Compound; Symmetry; System; lab value; Theory; Result
CuAl; P-6m2; -2.25% uniaxial strain along [0001]; unstrained CuAl (η, C2/m): density = 5.31 g/cm³; DFT-PBE; "unit-cell edge length a 2.813 Å; unit-cell parameter c 3.977 Å; D_calc 5.514 g cm⁻³; mean nearest-neighbour distance 2.567 Å; shortest center-to-vertex distance in the Al coordination polyhedron 2.567 Å; maximum distance from Al to its first-shell neighbors 2.813 Å"
AgInCuSn; Pm; at 0.5 GPa; -; DFT-PBE; "unit-cell edge length a 5.722 Å; lattice parameter b 4.235 Å; unit-cell parameter c 6.919 Å; D_calc 8.050 g cm⁻³; mean nearest-neighbour distance 2.711 Å; shortest center-to-vertex distance in the Sn coordination polyhedron 2.608 Å"
TiOHCl; Pmm2; +1.6% biaxial strain in the (001) plane; -; DFT-PBEsol; "unit-cell edge length a 3.012 Å; lattice parameter b 3.035 Å; unit-cell parameter c 5.374 Å; D_calc 3.391 g cm⁻³; mean nearest-neighbour distance 1.647 Å; shortest center-to-vertex distance in the H coordination polyhedron 0.995 Å"
SrCd2As2; P-3m1; +3% uniaxial deformation along [1-100]; unstrained SrCd2As2 (P-3m1): a = 4.46, c = 7.42 Å; DFT-PBEsol; "unit-cell edge length a 4.534 Å; unit-cell parameter c 7.285 Å; D_calc 6.032 g cm⁻³; mean nearest-neighbour distance 2.807 Å; shortest center-to-vertex distance in the Cd coordination polyhedron 2.721 Å; maximum distance from Cd to its first-shell neighbors 2.803 Å"
ordered ZnGa0.5In1.5O4; R-3m; -; -; DFT-r2SCAN; "unit-cell edge length a 6.251 Å; unit-cell parameter c 15.12 Å; D_calc 6.552 g cm⁻³; mean nearest-neighbour distance 2.043 Å"
Mn2V4Si3Ge2; Ibam; -; -; DFT-PBE; "unit-cell edge length a 7.577 Å; lattice parameter b 15.73 Å; unit-cell parameter c 4.864 Å"
LaN3O6; R3m; under biaxial strain of -2.4% in the (0001) plane; -; DFT-PBEsol; "unit-cell edge length a 10.07 Å; unit-cell parameter c 4.366 Å; D_calc 3.599 g cm⁻³; mean nearest-neighbour distance 1.379 Å; shortest center-to-vertex distance in the O coordination polyhedron 1.252 Å; maximum distance from O to its first-shell neighbors 1.261 Å"
PtNiAl2; Pmn21; -; -; DFT-PBE; "unit-cell edge length a 4.142 Å; lattice parameter b 5.218 Å; unit-cell parameter c 5.205 Å; D_calc 9.084 g cm⁻³; mean nearest-neighbour distance 2.510 Å; shortest center-to-vertex distance in the Pt coordination polyhedron 2.545 Å"